Calculated properties

SiCH₂ (#156) by r2SCAN → bulk modulus B 44 GPa
Ho₂PdSn₆ (#65) by r2SCAN → bulk modulus B 70 GPa
Hf2ZrO6 (P21/c) by r2SCAN → bulk modulus B 200 GPa
ErRhS₃ (#62) by r2SCAN → bulk modulus B 107 GPa
Ni₁₆CoSi₇O₃₂ (#8) by r²SCAN+U → bulk modulus B 160 GPa
Tb4ReGa12 (Im-3m) by r2SCAN → bulk modulus B 91 GPa
B₂O₃ (#140) by r2SCAN → bulk modulus B 29 GPa [measured: B2O3 (Cmc21): bulk modulus 169 GPa (powder, synchrotron X-ray diffraction in a diamond anvil cell)]
Cs6ScSb3 (P21/m) by r²SCAN+rVV10 → bulk modulus B 14 GPa
CuSc₂AsS₂ (#160) by r²SCAN+rVV10 → bulk modulus B 93 GPa
Mg₂HgTe₃ (#58) by r²SCAN+rVV10 → bulk modulus B 35 GPa
Ta₄WGeB₂ (#140) by r2SCAN → bulk modulus B 266 GPa
MnGa₄ (#229) by r2SCAN → bulk modulus B 89 GPa
Ti₅W₂O₁₆ (#12) by r²SCAN+rVV10 → bulk modulus B 118 GPa
B₅C₆N₅ (#8) by r²SCAN+rVV10 → bulk modulus B 149 GPa
(VO)2(SeO3)3 (P21/c) by r2SCAN → bulk modulus B 38 GPa
CuAl₂TaN₄ (#164) by r2SCAN → bulk modulus B 211 GPa